First-principles data

When hexagonal PdCs$_{3}$C$_{2}$ [P6$_{3}$22] is calculated with r²SCAN, the average volume per atom is 38 Å³/atom. We ran HSE06 on trigonal Th$_{2}$AsON [P3m1] and found that its average volume per atom is 20 Å³/atom. We ran r²SCAN on BaAg2Zn [R-3m] and found that its average volume per atom is 26 Å³/atom. We ran optB86b-vdW on tetragonal copper(I) iodide and found that its average volume per atom is 26 Å³/atom. As measured, CuI (F-43m) has a volume of 29.08 Å³/atom (diffraction). When orthorhombic CsSbO$_{2}$ [Pma2] is calculated with r²SCAN+rVV10, the average volume per atom is 24 Å³/atom. We ran r²SCAN+D4 on monoclinic SbSCl (antimony sulfochloride) [P2$_{1}$/m] and found that its average volume per atom is 28 Å³/atom. When orthorhombic RhV [Cmmm] is calculated with PBE, the average volume per atom is 14 Å³/atom. In experiments on RhV (P4/mmm), the volume is 13.58 Å³/atom (diffraction). When HfI2 [P21/m] is calculated with r²SCAN+rVV10, the average volume per atom is 32 Å³/atom. When orthorhombic OsRuGe$_{3}$ [Pnc2] is calculated with r²SCAN+rVV10, the average volume per atom is 15 Å³/atom. We ran r²SCAN+rVV10 on hexagonal IrLu$_{2}$Si$_{3}$ [P6/mmm] and found that its average volume per atom is 18 Å³/atom. We ran r²SCAN on tetragonal PbTlHgY [P4/mmm] and found that its average volume per atom is 26 Å³/atom. We ran r²SCAN on LiPd2CuH [P4/mmm] and found that its average volume per atom is 11 Å³/atom. We ran r²SCAN on KNa2TaSe4 [I-42m] and found that its average volume per atom is 31 Å³/atom. We ran r²SCAN on rhombohedral MoZrC$_{2}$ [R-3m] and found that its average volume per atom is 12 Å³/atom. We ran r²SCAN on orthorhombic BiPb$_{2}$HgPd$_{2}$ [Fmm2] and found that its average volume per atom is 23 Å³/atom. When Li2YP2 [I4/mmm] is calculated with r²SCAN, the average volume per atom is 16 Å³/atom. We ran r²SCAN+rVV10 on SmSBr [P21/c] and found that its average volume per atom is 27 Å³/atom. We ran r²SCAN on CaSn3 [Pm-3m] and found that its average volume per atom is 27 Å³/atom. In experiments on it, the volume is 26.49 Å³/atom (diffraction). We ran r²SCAN on tetragonal PdCa$_{2}$LiH$_{6}$ [P4/mmm] and found that its average volume per atom is 10 Å³/atom. When tetragonal TaH (tantalum monohydride) [P4$_{2}$/mmc] is calculated with r²SCAN, the average volume per atom is 10 Å³/atom. When tetragonal Ir$_{2}$SrSi$_{2}$ [I4/mmm] is calculated with r²SCAN, the average volume per atom is 18 Å³/atom. When tetragonal NiLaAsH [P4/nmm] is calculated with r²SCAN, the average volume per atom is 16 Å³/atom. We ran HSE06 on orthorhombic Li$_{2}$PO$_{2}$N [Cmc2$_{1}$] and found that its average volume per atom is 10 Å³/atom. When orthorhombic Sn$_{2}$IF$_{3}$ [C222$_{1}$] is calculated with r²SCAN, the average volume per atom is 23 Å³/atom. In the lab, Sn2IF3 (Cmcm) shows a volume of 22.97 Å³/atom (diffraction).